Calculated properties

Task: estimate the HSE result for ordered SrZr0.5Ti0.5O3 (space group Pmm2).
Answer: calculated lowest direct band-gap energy E_dir 4.428 eV

As measured, VSn2 (Fddd) has a volume of 20.24 Å³/atom (diffraction).
Q: What does GGA-PBE give for VSn2 (space group P6422)?
A: The mean atomic volume is 19.9 Å^3/atom.

Q: What does DFT-LDA give for Sc2Ge2Te5 (space group P-3m1) (-1.2% biaxial strain in the (0001) plane)?
A: The strain energy Es is 2.413 meV atom⁻¹ and the mean in-plane stress (negative in compression) is -1.202 GPa.

Task: estimate the WC result for a 2D sheet of ordered Sn0.5Ge0.5S2 (-1% uniaxial strain in its plane, at right angles to a shortest lattice vector).
Answer: electron affinity (EA) 5.91 eV

In experiments on HfO2 (P21/c), the shear modulus is 109.2 GPa (powder, sonic resonance at room temperature). In experiments on HfO2 (monoclinic, P21/c), the Young's modulus is 240 GPa (298 K).
Q: What does r²SCAN give for rutile HfO2 (space group P42/mnm)?
A: The G_Hill is 108.6 GPa, the VRH-averaged elastic modulus E is 281.0 GPa, the elastic constant C11 is 284.8 GPa, the elastic constant C13 is 153.8 GPa and the elastic constant C33 is 488.1 GPa.

Task: estimate the PET-MAD-S 1.6 (machine-learned potential) result for ordered NbSi1.5Ge0.5C2 (space group R3m) (remark: doubtful: it includes the strain energy of another functional's geometry).
Answer: enthalpy of formation -0.03 eV atom⁻¹

Task: estimate the PW91 result for RbKPtI6 (space group F-43m).
Answer: calculated energy gap 0.42 eV

Q: What does PET-OMat-S (machine-learned potential) give for CeCu2Ge2 (space group I4/mmm) (+2.25% biaxial strain in the (001) plane, other dimensions held)?
A: The strain energy Es is 10.37 meV atom⁻¹ and the mean in-plane stress (negative in compression) is 3.918 GPa.

Task: estimate the GGA-PBEsol result for MgZnO2 (space group P4mm).
Answer: lowest zone-center optical phonon frequency (negative if imaginary) 98.39 cm^-1, ε∞ (isotropic average) 4.204, static refractive index n(0) averaged over directions 2.050 and birefringence (ne − no) -0.032

Task: estimate the EAM (force field) result for Co2PtNi (space group R3m) (remark: without LO-TO splitting).
Answer: highest-frequency Γ mode without LO–TO splitting 297 cm^-1

Task: estimate the GFN1-xTB (tight binding) result for 1T-titanium disulphide (+2% biaxial strain in the (0001) plane, other dimensions held) (remark: doubtful: it relaxed to a cell whose proportions differ from the given one's by over 8%).
Answer: strain energy Es 5.885 meV atom⁻¹ and mean in-plane stress (negative in compression) 2.586 GPa

Task: estimate the GGA-PBE result for ordered Ta0.5Nb0.5Ni3 (space group Pmm2) (-1.5% biaxial strain in the (100) plane).
Answer: maximum first-shell Ta–neighbour separation r_max 2.630 Å and (100) out-of-plane strain 1.175 %

Task: estimate the MACE-MPA-0 (machine-learned potential) result for InNbS4 (space group I-4).
Answer: elastic constant C44 11.66 GPa, Poisson's ratio (Hill) 0.231, longitudinal wave speed cL in a polycrystal 2.997 km/s, isotropic aggregate VS 1.773 km/s and θD^el 189.5 K

Task: estimate the GGA-PBE result for Ta4Mn9Co3 (space group P-6m2).
Answer: mean atomic volume 13.1 Å^3/atom

Q: What does vdW-DF-cx give for ordered HgTe0.5S0.5 (space group R-3m) (on the lattice of Pb2TeS) (remark: doubtful)?
A: The average band velocity magnitude at EF is 4.526 10⁵ m/s.

Task: estimate the revPBE result for BiAlO3 (space group R3m) (+2.4% biaxial strain in the (0001) plane, other dimensions held).
Answer: strain energy Es 12.99 meV atom⁻¹ and mean in-plane stress (negative in compression) 6.937 GPa